Calculated properties

AlCoFeTi [F-43m] was studied in DFT-PBEsol, where its V/N equals 11.8 Å³ per atom.
Within HSEsol, KNa2Sb3Zn3 [P-62m] is found to have a V/N of 28.4 Å³ per atom.
BeSiY [P63/mmc] was studied in DFT (r2SCAN), where its V/N equals 17.5 Å³ per atom.
FeLiSe2 [I-42d] was studied in DFT (r2SCAN), where its V/N equals 23.1 Å³ per atom.
K3SbSe3 [R3c] was studied in DFT (r2SCAN), where its V/N equals 33.6 Å³ per atom. Experimentally, K3SbSe3 (P213) has a volume of 33.51 Å³/atom (diffraction).
Within DFT (r2SCAN), NaO3Os [Pnna] is found to have a V/N of 11.9 Å³ per atom.
Within DFT (r2SCAN), ClNaO4 [P-43m] is found to have a V/N of 13.6 Å³ per atom. When ClNaO4 (Cmcm) is measured, the volume is 13.58 Å³/atom (diffraction).
Al2O6SrTh [Pmma] was studied in DFT (r2SCAN), where its V/N equals 10.8 Å³ per atom.
Within DFT-PBEsol, MgBe2Al2N4 [P-3m1] is found to have a V/N of 8.9 Å³ per atom.
Within DFT (r2SCAN), K4MnN3 [P-31m] is found to have a V/N of 25.3 Å³ per atom.
Within DFT (r2SCAN), Co4Fe2GaSi [I41/amd] is found to have a V/N of 11.2 Å³ per atom.
Be5Ti [P6/mmm] was studied in DFT (r2SCAN), where its V/N equals 9.4 Å³ per atom.
BaCsNbO4 [Cmcm] was studied in DFT-PBE, where its V/N equals 21.9 Å³ per atom.
MoBe3 [R-3m] was studied in DFT (r2SCAN), where its V/N equals 9.6 Å³ per atom.
ZrFe2Si2 [I4/mmm] was studied in DFT (r2SCAN), where its V/N equals 14.3 Å³ per atom.
S3TaTl [Cmc21] was studied in DFT (r2SCAN), where its V/N equals 25.3 Å³ per atom. Experimentally, S3TaTl (Pnma) has a volume of 22.97 Å³/atom (diffraction).
Within DFT (r2SCAN), rock salt CaTe [Fm-3m] is found to have a V/N of 32.5 Å³ per atom. Experiment gives it a volume of 31.93 Å³/atom (diffraction).
Within DFT (r2SCAN), Fe7InN2 [Fm-3m] is found to have a V/N of 11.4 Å³ per atom.
Within DFT (r2SCAN), EuHfN2 [R-3m] is found to have a V/N of 13.6 Å³ per atom.
Within DFT (r2SCAN), LaMnFeGe2 [I-4m2] is found to have a V/N of 18.9 Å³ per atom.
Within DFT-PBE, LaZn2 [Imma] is found to have a V/N of 22.6 Å³ per atom. When it is measured, the volume is 23.00 Å³/atom (diffraction).
Be2Sc [Fd-3m] was studied in DFT (r2SCAN), where its V/N equals 12.9 Å³ per atom.
Within r²SCAN+U, NiVCl6 [R-3] is found to have a V/N of 20.8 Å³ per atom.
BrFSn [Pnma] was studied in r²SCAN+rVV10, where its V/N equals 23.0 Å³ per atom.